CaAs (P-62m): calculated and measured properties

Volume. Calculations give 26.37 Å³/atom with DFT (r2SCAN), 25.65 Å³/atom with DFT-PBEsol, 26.46 Å³/atom with PET-MAD-S 1.6 (machine-learned potential), 25.97 Å³/atom with rev-vdW-DF2, 26.04 Å³/atom with r2SCAN+rVV10, 26.87 Å³/atom with PET-OMat-S (machine-learned potential), 24.73 Å³/atom with DFT (LDA), 26.64 Å³/atom with DFT-PBE, 25.77 Å³/atom with HSEsol, 27.34 Å³/atom with MS-PBEl, 26.46 Å³/atom with MACE-MPA-0 (machine-learned potential) and 26.4 Å³/atom with r2SCANh. Measurements give 26.39 Å³/atom (diffraction).

Lattice constant a. Calculations give 7.871 Å with DFT (r2SCAN). In the lab it is 7.858 Å (diffraction).

Lattice constant c. Calculations give 5.926 Å with DFT (r2SCAN). Measurements give 5.921 Å (diffraction).